C12H28NiP2Se4 (P21/c) (at 3 GPa) was studied in DFT (LDA), where its electron effective mass equals 2.01 electron masses.

Within PET-MAD-S 1.6+D3(BJ) (machine-learned potential), C10H10Br4N2Pt (C2/m) is found to have a lowest optical phonon at the zone centre (negative if imaginary) of 46.58 cm⁻¹.

Hf2Ta2S5Se3 (#156) (pressure: 6 GPa) was studied in r2SCAN+D3(BJ), where its volume equals 19.5 Å³ per atom.

Within DFT (PBEsol), VAu (Pm-3m) (remark: without LO-TO splitting) is found to have a highest zone-center phonon of 191 cm⁻¹.

Within MACE-MPA-0 (machine-learned potential), NiGaO3 (#194) is found to have a bulk modulus of 164 GPa.

Within MEAM (force field), Mn2Fe5Ni (Imm2) (remark: without LO-TO splitting) is found to have a highest zone-center phonon of 262 cm⁻¹.

Within DD-RSH-CAM, Y3Sc3In2N8 (#10) is found to have a calculated band gap of 1.95 eV.

Within hybrid DFT (HSE06), MgZn3Te4 (P-43m) is found to have a calculated band gap of 2.27 eV. As measured, MgZn3Te4 (alloy, F-43m) has a band gap of 2.4 eV (UV-vis-NIR transmittance).

Within DFT (r2SCAN), NiV2S4 (C2/m) (on the lattice of NiAl2S4) (remark: doubtful: the cells may be in different spin or electronic states, so their differences needn't come from the stated change) is found to have a magnetic moment of 0.57 μB per atom.

NaRhS2 (#164) was studied in DFT (r2SCAN), where its volume equals 17.8 Å³ per atom.

KAg3CdC6N6 (#149) was studied in HLE16, where its hole mass (harmonic mean over directions) equals 1.867 m_e.

Within PET-OMat-S (machine-learned potential), Fe3Co4Pd (Pm) (+1.5% biaxial strain in the (001) plane, other dimensions held) is found to have an energy relative to the unstrained cell of 6.125 meV/atom and a mean in-plane stress, positive in tension of 5.324 GPa.

Within DFT (PBEsol), BaNi2O3 (#65) is found to have a density of states within about 0.2 eV of the Fermi level of 0.710 states/eV per atom, a spin polarisation near the Fermi level of -23.64 % and a largest spin moment on one atom of 0.195 μB.

Within DFT (r2SCAN), Ti3Cu5 (#123) is found to have a magnetic moment of 0.19 μB per atom.

Within DFT (PBEsol), ScHfNO2 (#74) (pressure: 2.5 GPa) is found to have a calculated smallest direct gap of 0.530 eV.

Within DFT (PBEsol), Ag3Ga2 (#164) is found to have a density of states within about 0.2 eV of the Fermi level of 0.274 states/eV per atom.